SCAN gives bcc Fe (Im-3m, cubic) a bulk modulus of 177 GPa. Experimentally, Fe (Im-3m) has a bulk modulus of 170 GPa (α).
vdW-DF2 predicts that alpha-SnS (Pnma) has a bulk modulus of 21 GPa. Experimentally, SnS (Pnma) has a bulk modulus of 36.6 GPa (synchrotron powder XRD under pressure).
MACE-MPA-0 (machine-learned potential) gives Ag3 Al4 Ti7 (P4mm, tetragonal) a bulk modulus of 127 GPa.
MACE-MPA-0 (machine-learned potential) predicts that Hf1 Mg4 O8 Si1 (C2/m, monoclinic) has a bulk modulus of 146 GPa.
DFT-PBE predicts that ordered Cd<sub>0.5</sub>Zn<sub>0.5</sub>S (R3m, rhombohedral) has a bulk modulus of 59 GPa.
MACE-MPA-0 (machine-learned potential) predicts that Fe1 O4 Se1 (Cmcm, orthorhombic) (remark: not the ground state; doubtful: it relaxed to a cell whose proportions differ from the given one's by over 8%) has a bulk modulus of 73 GPa.
SevenNet-l3i5 (machine-learned potential) predicts that ScInGa2O6 (P-3m1) has a bulk modulus of 171 GPa.
DFT-PBE predicts that rock-salt VN has a bulk modulus of 316 GPa. As measured, VN (Fm-3m) has a bulk modulus of 268 GPa (single crystal, film, Voigt-Reuss-Hill average of measured single-crystal elastic constants).
DFT-PBE predicts that N2 Sc1 Y1 (P4/mmm, tetragonal) has a bulk modulus of 174 GPa.
SevenNet-0 (machine-learned potential) predicts that ordered Ti<sub>0.5</sub>Zr<sub>0.5</sub>C (P4/mmm, tetragonal) (at the lattice parameters of TiTaC<sub>2</sub>) has a bulk modulus of 306 GPa.
LAK gives rock-salt ScN a bulk modulus of 224 GPa. Experiment gives ScN (Fm-3m) a bulk modulus of 221 GPa (powder, synchrotron XRD in a diamond anvil cell to 53.9 GPa).
PET-OMat-S (machine-learned potential) predicts that Mn2OS (P-4m2) has a bulk modulus of 71 GPa.